DFT results

With PBEsol, we obtain for Co₆Ni₃Cu [Amm2] an E_form of 0.0 eV atom⁻¹.
Calculations on TaRuCu₂Pt₂ [Imm2] with PBEsol yield an E_form of -0.1 eV atom⁻¹.
With PBEsol+DMFT, we obtain for Fe_Al in monoclinic aluminum orthoniobate (12.5% Fe) a highest long-lived on-site d-electron moment in the paramagnetic (PM) phase of 4.673 μ_B and a maximum equal-time d-shell moment of 4.704 μ_B.
Calculations on the (010) facet of ordered Cd₀.₂Hg₀.₂Zn₀.₆Te [Cm] (8.8 Å film) with Stillinger-Weber (force field) yield a γ_surf of 0.6 J/m^2.
With PBEsol, we obtain for the (100) facet of Ag₃Cu₄ [I4/mmm] (5.7 Å film) a γ_surf of 1.5 J/m^2.
With BEEF-vdW, we obtain for the (112̄0) facet of Y₄SeS₂ [R3̄m] (5.8 Å film) a density of states N(E) averaged over approximately EF ± 0.2 eV of 0.882 states/eV per atom.
Calculations on the (010) facet of K₂SrCd₂O₄ [C2/m] (7.4 Å film) with PBEsol yield a γ_surf of 0.6 J/m^2.
Calculations on a sheet of γ′-gallium monoselenide (3 layers) with HSE06+D3 yield a calculated band-gap energy of 2.2 eV. Experimentally, GaSe (monolayer, P-6m2) has a band gap of 3.5 eV (monolayer, film, scanning tunnelling spectroscopy).